DFT results

formula & space group & system & theory & remark & calculated band gap [eV] & experiment \\
\hline
orthorhombic barium indium oxide & - & - & PBEsol & - & 0.93 & optical gap = 2.94 eV (at an unstated temperature, by diffuse reflectance spectroscopy, on a polycrystal) \\
ScSn$_2$NbO$_6$ & P4/mmm & - & LDA & - & 1.06 & - \\
Pb$_3$ZrTi$_2$O$_9$ & P4mm & - & PBEsol & - & 1.57 & - \\
SnSe2O6 & Pa-3 & +0.75% uniaxial strain along [001] & r2SCAN & - & 3.66 & - \\
Ta$_3$W$_4$ & R3 & strained +3% in shear between [1$\bar{1}$00] and [11$\bar{2}$0] & r2SCAN & - & 0.00 & - \\
NbCuCoAg & Pmmm & - & PBEsol & - & 0.00 & - \\
monoclinic GaAlO$_3$ & - & strained +5.4% in shear between [001] and [010] & HSE06@PBE & - & 5.06 & GaAlO3 (alloy, R-3c): band gap = 6.45 eV (film, XPS energy-loss onset) \\
AuCoSn$_2$ & Imm2 & - & LDA & - & 0.00 & - \\
Os & P63/mmc & +3% biaxial strain in the (11-20) plane, other dimensions held & PBEsol & - & 0.00 & unstrained Os (P63/mmc): band gap = 0 eV (a metal, no gap) \\
IrRuSi$_2$ & Pmn2$_1$ & - & LDA & - & 0.00 & - \\
Ba2ZnTeO6 & Fm-3m & +2% biaxial strain in the (001) plane & HSE06@PBE & - & 2.27 & unstrained Ba2ZnTeO6 (12-layer polytype, R-3m): band gap = 3.52 eV (powder, UV-visible absorption) \\
rhombohedral germanium(II) selenide & - & ε$_{biax}$ = +2% in the (0001) plane & PBEsol & - & 0.25 & unstrained GeSe (orthorhombic, Pnma): band gap = 1.16 eV \\
In$_2$AlAs$_3$ & P3m1 & same cell size and shape as In$_2$AlSb$_3$ & HSE03 & - & 0.00 & - \\
In$_2$GaAs$_3$ & P3m1 & ε$_{biax}$ = +3% in the (0001) plane & HSE06 & doubtful: the step to a band edge, which was taken from another method's bands, may not hold here & 0.36 & - \\
cubic perovskite PbSnO3 & Pm-3m & - & r2SCAN & - & 2.19 & PbSnO3 (Fd-3m): band gap = 2.8 eV (powder, UV-vis diffuse reflectance) \\
cubic strontium hafnium oxide & - & - & HSE06 & - & 5.23 & band gap = 6.1 eV (cubic perovskite) \\
Mn$_2$FeNi$_3$ & Pmmm & uniaxial strain ε = -1% along [100] & PBE & - & 0.00 & - \\
Ag$_2$PdP$_2$O$_7$ & C2/c & ε$_{biax}$ = +1% in the (010) plane & HSE06@PBE & - & 3.03 & - \\
BaSrHf2O6 & P4/mmm & +2% biaxial strain in the (001) plane & HSE06@PBE & - & 5.23 & - \\
Al$_4$P$_3$As & Amm2 & +2% biaxial (001) strain at constant perpendicular cell length & GW (G₀W₀@PBE) & doubtful: the step to a band edge, which was taken from another method's bands, may not hold here & 2.12 & - \\
Cu3VSeS3 & R3m & - & r2SCAN & - & 1.12 & - \\
tetragonal BiOCl & P4/nmm & - & HSE06@PBE & - & 3.62 & band gap = 3.29 eV (powder, optical absorption edge) \\
Nb$_2$W$_2$Mo & Cm & ε$_{biax}$ = +1.5% in the (001) plane & LDA & - & 0.00 & - \\
NaBa$_4$Bi$_3$O & I4/mcm & uniaxial strain ε = +1% along [001] & LDA & - & 0.28 & - \\
CrNbS$_4$ & P$\bar{6}$m2 & ε$_{biax}$ = +1% in the (0001) plane & PBE & doubtful & 0.00 & - \\
thallium hexachlorostannate & Fm$\bar{3}$m & +1.6% biaxial (110) strain at constant perpendicular cell length & HSE06@PBE & - & 3.78 & - \\
SrAu2Se4 & I41/a & - & HSE06@PBE & - & 0.95 & - \\
cubic Ba$_2$BiSbO$_6$ & - & uniaxial strain ε = +2% along [111] & HSE06@PBE & - & 2.58 & - \\
GeZrO$_3$ & Amm2 & - & PBEsol & - & 2.37 & - \\
CuCoAl$_2$ & Fm$\bar{3}$m & same cell size and shape as IrCoAl$_2$ & LDA & - & 0.00 & - \\
spinel MgRh$_2$O$_4$ & Fd$\bar{3}$m & +2% biaxial (111) strain at constant perpendicular cell length & PBE & - & 1.03 & - \\
W$_3$MoGeSi$_7$ & Pm & ε$_{biax}$ = -3% in the (010) plane & PBEsol & - & 0.00 & - \\